Calculated properties

| formula | space group | case | theory | remark | result | measured |
|---|---|---|---|---|---|---|
| monoclinic ordered MgSi0.5Ge0.5O3 | Cm | - | LDA | - | volume 9.5 Å³/atom | - |
| rhombohedral ordered PbSe0.8Te0.2 | R-3m | (11-20) surface plane, slab thickness = 4.4 Å | PBEsol | - | mean distance to the nearest neighbour 2.838 Å; distance between the film's outermost nuclei 2.452 Å; shortest distance between two atoms 2.813 Å | - |
| rhombohedral ordered LiTa0.5Nb0.5O3 | R3 | neutral Nb-on-Li antisite defect (site 2 of 2), 40-atom cell, chemical potentials of the pure elements | SevenNet-l3i5 (machine-learned potential) | - | formation energy 2.65 eV | - |
| P | - | O on a lattice site in a sheet, in-plane εxx = εyy = +0.8%, 1/32 substitution | PBE | doubtful | work function 4.77 eV | - |
| monoclinic Ni6Pt | C2/m | - | PET-OMat-S (machine-learned potential) | - | bulk modulus 206 GPa | - |
| tetragonal SnTiO4 | I-4m2 | Sn-site Sb, 1/5 substitution | LDA | - | lattice constant a 3.833 Å; lattice constant c 10.13 Å; change in volume per atom -0.050 % | - |
| In4AlP3As2 | R3m | (11-20) surface, 8.4 Å film | PBE | - | electron affinity 4.00 eV | - |
| monoclinic ZrO2 | - | - | rigid-ion Morse (force field) | - | volume 11.8 Å³/atom | volume = 11.73 Å³/atom (298 K, diffraction) |
| AlN | - | neutral vacant Al site, 36-atom supercell at -0.5% equibiaxial strain parallel to (0001), N-rich growth conditions | PBEsol | - | formation energy 6.61 eV | - |
| scheelite-type MoCaO4 | - | (001) surface plane, slab thickness = 5.8 Å | PBEsol | doubtful: it includes the strain energy of another functional's geometry | surface energy 0.45 J/m2 | - |
| orthorhombic NiCoB | Fmmm | - | PBEsol | - | net magnetic moment 0.20 μB/atom | - |
| trigonal ordered MgS0.875Se0.125 | P3m1 | S-site P (site 3 of 7), 4.76% P substitution | PBEsol | - | net spin moment of the cell 0.998 μB; largest spin moment on one atom 0.286 μB | - |
| cubic SnCu4Mg | F-43m | - | PBE | - | lattice constant a 7.095 Å | a = 7.042 Å |
| Pb | - | (001) thin film, approx. thickness 7 Å, Bi instead of the outermost Pb | PBEsol | - | calculated band gap 0.00 eV | - |
| rhombohedral YLaO3 | R32 | Y-site Ba, 1/6 substitution | r2SCAN | - | net spin moment of the cell 1 μB; largest spin moment on one atom 0.144 μB | - |
| wurtzite Si0.5Ge0.5 | - | (10-10) surface plane, 16.9 Å slab, dangling bonds saturated with H | PBEsol | - | electron affinity 3.72 eV | - |
| Zr2CS MAX phase | - | neutral vacant C site, 32-atom supercell | r2SCAN | - | mean outward shift of the defect site's first shell of neighbours 0.078 Å; largest shift of a host atom 0.079 Å | - |
| HfN | P63/mmc | (10-10) surface, 10.9 Å film | vdW-DF2 | - | work function 3.42 eV | HfN (Fm-3m): work function = 3.7 eV |
| rhombohedral ordered CsBr0.5Cl0.5 | R-3m | (11-20) surface plane, slab thickness = 5.0 Å | MACE-MPA-0 (machine-learned potential) | - | surface energy 0.21 J/m2 | - |
| cubic CuTa3 | Pm-3m | (111) surface plane, slab thickness = 9.3 Å | PBE | doubtful: it includes the strain energy of another functional's geometry | surface energy 2.27 J/m2 | - |
| orthorhombic ordered CdS0.125Se0.125Te0.75 | Pmm2 | - | HSEsol | - | calculated band gap 1.18 eV | - |
| TaZrHfSe6 | - | Se-site Bi (next to 2 Ta and 1 Zr) in a sheet, 1/18 substitution | PW91 | doubtful | work function 4.92 eV | - |
| LN-type SnZnO3 | - | (11-20) surface plane, slab thickness = 10.7 Å | PW91 | doubtful: it includes the strain energy of another functional's geometry | surface energy 1.26 J/m2 | - |
| CuAu-ordered InAlAs2 | P-4m2 | Pb substituting for Al, under +3% of biaxial strain in the (001) plane, 1 in 8 | MACE-MPA-0 (machine-learned potential) | - | substitution energy 1.31 eV | - |
| ordered W0.5Mo0.5S2 | - | two-dimensional (2D) nanosheet, +2% in-plane biaxial strain | PBEsol+U | - | ionization energy 5.73 eV | - |
| SrTaNO2 | Pmc21 | (010) surface, 23.0 Å film | PBEsol | - | surface energy 1.84 J/m2 | - |
| trigonal Pd3P2S8 | P-3m1 | P-site As, 1/4 substitution | SevenNet-l3i5+D3(BJ) (machine-learned potential) | - | substitution energy 1.19 eV | - |
| Al2O3 | - | (0001) thin film, approx. thickness 9 Å, In instead of the outermost Al | PBEsol | - | mean distance to the nearest neighbour 1.837 Å; height between the outermost atoms 7.437 Å; distance from a replaced site to the nearest atom of the rest of the film 1.945 Å | - |
| orthorhombic AlZnPd4 | Pmn2_1 | (100) surface plane, slab thickness = 6.1 Å | PBE | - | work function 4.50 eV | - |
| orthorhombic ordered Rb0.5K1.5HgO2 | Amm2 | - | PBEsol | - | formation energy -1.10 eV/atom | - |
| monoclinic ordered Sn0.5GeSi1.5N4 | C2 | neutral vacant Ge site, 28-atom supercell | r2SCAN+D3(BJ) | - | net spin moment of the cell 4 μB; largest spin moment on one atom 0.567 μB | - |
| monoclinic AlScYN3 | C2/m | - | PBE | - | hole mass (harmonic mean over directions) 0.425 m_e | - |